compound & symmetry & system & method & mean atomic volume [Å3/atom] & expt. \\
\hline
trigonal Na$_{3}$InBr$_{6}$ (sodium indium bromide) & P$\bar{3}$1c & - & r²SCAN+rVV10 & 29 & - \\
hexagonal W-Be compound WBe$_{2}$ & P6/mmm & - & GGA-PBE & 10 & - \\
Hg2IBr & I4mm & - & r²SCAN+rVV10 & 33 & - \\
trigonal Ag$_{2}$HfF$_{6}$ (silver hafnium fluoride) & P$\bar{3}$m1 & - & GGA-PBE & 16 & - \\
orthorhombic cesium trifluoride (CsF$_{3}$) & Pnnm & - & r²SCAN & 25 & - \\
tetragonal Br$_{5}$CsI$_{2}$Mo$_{2}$ & I$\bar{4}$2d & - & r²SCAN+U+rVV10 & 33 & - \\
triclinic BrRe$_{3}$Te$_{4}$ & P$\bar{1}$ & - & r²SCAN+rVV10 & 26 & - \\
cubic RbAgNi$_{2}$F$_{6}$ (rubidium silver nickel fluoride) & Fm$\bar{3}$m & - & r²SCAN+U & 13 & - \\
Ta2OsB2 & P4/mnc & - & GGA-PBE & 12 & - \\
CsBaF3 & P63/mmc & - & r²SCAN & 28 & - \\
rhombohedral Tl$_{6}$UO$_{12}$ (thallium uranium oxide) & R$\bar{3}$ & - & r²SCAN & 14 & - \\
hexagonal Sc$_{6}$NiSnTe (scandium nickel tin telluride) & P$\bar{6}$ & - & GGA-PBE & 22 & - \\
MgMn2F6 & P42/mnm & - & r²SCAN+U & 12 & - \\
tetragonal Sc$_{5}$In$_{3}$N (scandium indium nitride) & I4/mcm & ISPIN = 1 & GGA-PBE & 22 & - \\
hexagonal Ca-Au-Al compound Ca$_{2}$Au$_{3}$Al & P6$_{3}$/mmc & - & GGA-PBE & 21 & - \\
trigonal BF$_{2}$Hf$_{2}$ & P$\bar{3}$m1 & - & r²SCAN+rVV10 & 13 & - \\
monoclinic Ag$_{2}$CuMnO$_{4}$ (silver copper manganese oxide) & C2/m & - & r²SCAN+U & 12 & - \\
orthorhombic barium telluride (BaTe) & Cmcm & - & GGA-PBE & 41 & BaTe (Fm-3m): volume = 42.62 Å³/atom (diffraction) \\
tetragonal LiBiMo$_{2}$O$_{8}$ (lithium bismuth molybdenum oxide) & I$\bar{4}$m2 & - & r²SCAN & 15 & - \\
hexagonal BiW$_{3}$O$_{9}$ (bismuth tungsten oxide) & P6/mmm & - & r²SCAN & 14 & - \\
Fr2AgBi & Cmcm & - & r²SCAN+rVV10 & 44 & - \\
rhombohedral sodium manganese trichloride (NaMnCl$_{3}$) & R$\bar{3}$ & - & GGA-PBE & 24 & volume = 23.36 Å³/atom (diffraction) \\
ilmenite CdTiO3 & R-3 & - & r²SCAN & 12 & volume = 11.85 Å³/atom (diffraction) \\
ZrReOs & Cmcm & - & r²SCAN & 17 & - \\